First-principles data

Cu2GaAlO4 (P-3m1), neutral Ga vacancy, 32-atom cell
functional: HSE06+D3(BJ)
calculated widest band gap in the vicinity of the Fermi level: 1.492 eV
calculated energy of the lowest unoccupied state relative to the highest occupied state: 0.000 eV
net spin magnetic moment per cell: 3 μ_B
highest spin magnetic moment among all atomic sites: 0.257 μ_B
observed: undoped CuAl0.5Ga0.5O2 (alloy, R-3m): band gap 2.84 eV (optical absorption)

CdHg3Te4 (P-43m)
functional: PET-OMAD-S (machine-learned potential)
volume per atom: 34.5 Å³/atom